DFT results

| crystal | symmetry | system | measured | theory | result |
|---|---|---|---|---|---|
| Cu3Au-type Pt3Sn | - | at 4 GPa | Pt3Sn (Pm-3m) at ambient pressure: volume = 16.00 Å³/atom (diffraction) | DFT (PBEsol) | atomic volume 15.8 Å3/atom |
| HfZr2N3 | I4/mmm | - | - | DFT (PBE) | density of electronic states g(E) within roughly 0.2 eV on either side of the Fermi level 0.308 states/eV per atom |
| RuPtAgGa | F-43m | - | - | AM05 | atomic volume 14.7 Å3/atom |
| NbGa3 | I4/mmm | +0.75% biaxial strain in the (001) plane | unstrained NbGa3 (I4/mmm): volume = 15.69 Å³/atom (diffraction) | DFT (PBE) | atomic volume 16.4 Å3/atom |